| formula | space group | case | functional | remark | result | observed |
|---|---|---|---|---|---|---|
| tetragonal Ti4VIn3 intermetallic | I4/mmm, tetragonal | - | r²SCAN | - | volume per atom 17.9 Å³/atom | - |
| trigonal Si9C7 | P3m1, trigonal | at 2 gigapascals | GFN1-xTB (tight binding) | - | DOS near EF (about ±0.4 eV) 0.176 states/eV per atom | - |
| La6Co2Pd | P-31m | P-31m order with 33% unlike pairs | r²SCAN | - | D_calc 5.981 g cm⁻³; mean nearest-neighbor separation 2.779 angstrom; unit-cell edge length a 7.104 angstrom; c-axis length 13.44 angstrom | - |
| orthorhombic Fe4Co2PtNi3 intermetallic | Amm2, orthorhombic | - | BEEF-vdW | doubtful: it includes the strain energy of another functional's geometry | formation energy -0.06 eV per atom | - |
| Ge2C3 | R3m | at 2 GPa | r²SCAN | - | unit-cell edge length a 2.887 angstrom; c-axis length 46.13 angstrom; D_calc 5.424 g cm⁻³; mean nearest-neighbor separation 1.782 angstrom; average distance from the Ge site to the atoms in its nearest-neighbour shell 1.910 angstrom | - |
| trigonal CoPt intermetallic | P-3m1, trigonal | same cell size and shape as CoNi | TASK | - | DOS near EF (about ±0.2 eV) 0.471 states/eV per atom; Fermi velocity averaged over the Fermi surface 6.837 10⁵ m/s; spin polarisation of the electronic states near the Fermi level -45.29 %; maximum local spin moment 1.850 μB | unstrained CoPt (CuAuI type, P4/mmm): ordered moment 1.6 μB (for Co, ordered) |
| tetragonal Na2Zn2AsP | P-4m2, tetragonal | - | r²SCAN | - | stiffness matrix element C33 105.3 GPa; stiffness matrix element C44 4.12 GPa; polycrystalline Poisson's ratio ν (Hill average) 0.380; polycrystalline longitudinal sound velocity 4.205 km s⁻¹; speed of sound (shear waves, polycrystal) 1.853 km s⁻¹; elastic Debye temperature θD 231.2 K | - |
| tetragonal Hf2VIn intermetallic | P4/mmm, tetragonal | biaxially strained by -0.5% in the (001) plane | r²SCAN | - | volume per atom 19.6 Å³/atom | - |
| tetragonal Cd7STe6 | I-4m2, tetragonal | - | HSE06 | - | calculated min. direct gap 1.463 eV | - |
| rhombohedral CaMgAg3AuIn2 | R3m, rhombohedral | R3m configuration, 50% heteroatomic pairs | rMS-RPBEl | - | DOS near EF (about ±0.4 eV) 0.309 states/eV per atom | - |
| triclinic Sr2Mg2ZnHg3Si4 | P1, triclinic | - | HSE06 | doubtful: it includes the strain energy of another functional's geometry | formation energy -0.18 eV per atom | - |
| In7GaP5As3 | P3m1 | - | PBEsol | - | volume per atom 25.7 Å³/atom | - |
| tetragonal Hf2Mn intermetallic | I4/mmm, tetragonal | - | HSE06 | - | volume per atom 18.1 Å³/atom | - |
| orthorhombic Y10CdAg intermetallic | Cmmm, orthorhombic | - | HSE06 | - | calculated band gap 0.00 eV | - |
| cubic Fe6PtNi intermetallic | Fm-3m, cubic | biaxially strained by +1.5% in the (110) plane | PBEsol+DMFT | - | max. long-lived d moment (PM state) 1.830 μB; largest instantaneous d-shell magnetic moment 2.407 μB; mass enhancement factor 4.166 | - |
| rhombohedral lanthanum aluminum oxide | - | - | HSE06 | - | calculated min. direct gap 5.548 eV | band gap 5.6 eV (single crystal, optical measurement) |
| Hf4ZrSe10 | - | sheet, +1.5% biaxial strain in its plane | r²SCAN | - | electron affinity 4.92 eV | - |
| trigonal ordered Cd0.5Zn0.5S | P3m1, trigonal | biaxially strained by +1% in the (0001) plane | LDA | - | hole eff. mass (directional harmonic avg.) 0.427 m₀; strain energy Es 1.510 meV/atom; average in-plane stress (tensile positive) 1.122 GPa | - |
| monoclinic strontium phosphide (SrP3) | C2/m, monoclinic | at 3 gigapascals | WC | - | volume per atom 20.3 Å³/atom | - |
| L12 TiCo3 | Pm-3m, cubic | biaxially strained by -1.5% in the (110) plane | PBEsol+DMFT | - | max. long-lived d moment (PM state) 0.311 μB; largest instantaneous d-shell magnetic moment 1.616 μB; mass enhancement factor 1.586 | - |
| cubic barium tantalum oxide (BaTaO3) | Pm-3m, cubic | - | PBEsol | - | polycrystalline Poisson's ratio ν (Hill average) 0.283; polycrystalline longitudinal sound velocity 6.061 km s⁻¹; speed of sound (shear waves, polycrystal) 3.337 km s⁻¹; elastic Debye temperature θD 464.9 K | - |
| tin hafnium sulfide (Sn2HfS6) | - | sheet | HSE06 | - | calculated min. direct gap 2.434 eV | - |
| GeSc2S4 | Cccm | - | PBEsol | doubtful: it relaxed to a cell whose proportions differ from the given one's by over 8% | formation energy -1.39 eV per atom | - |
| body-centered cubic silicon | Im-3m, cubic | - | MACE-MPA-0 (machine-learned potential) | - | volume per atom 14.4 Å³/atom | Si (Fd-3m): volume 20.02 Å³/atom (298 K, diffraction) |
| tetragonal cesium nickel bromide (Cs2NiBr5) | P4/mmm, tetragonal | - | HSE06 | - | formation energy -1.32 eV per atom | - |
| orthorhombic Y4PbPTe2 | Imma, orthorhombic | - | HSE06 | - | volume per atom 28.1 Å³/atom | - |
| trigonal potassium cadmium chromium bromide (KCdCrBr6) | P312, trigonal | biaxially strained by +1% in the (0001) plane, cell otherwise fixed | HLE17 | - | maximum local spin moment 3.365 μB | - |
| tetragonal Sc4RuCo intermetallic | I422, tetragonal | - | HSE06 | - | DOS near EF (about ±0.2 eV) 0.659 states/eV per atom | - |
| orthorhombic Cu2SiSe3 | Cmc21, orthorhombic | - | HSE06 | - | threshold energy for strong absorption (10 per micrometer) 2.574 eV; optical reflectivity at a wavelength of 589 nm 26.24 %; real refractive index (589 nm) 3.097; Im(ñ) at 589 nm 0.090; real refractive index (193 nm) 2.292; Im(ñ) at 193 nm 1.619 | - |
| trigonal W2Ru7Co intermetallic | P3m1, trigonal | - | PBEsol+DMFT | - | max. long-lived d moment (PM state) 0.419 μB; largest instantaneous d-shell magnetic moment 1.584 μB; mass enhancement factor 1.287 | - |
| cubic CsPCl6 | F-43m, cubic | - | PET-OMat-S (machine-learned potential) | - | formation energy -1.16 eV per atom | - |
| monoclinic C10H4N4S4 | P21/c, monoclinic | - | rVV10 | - | formation energy 0.06 eV per atom | - |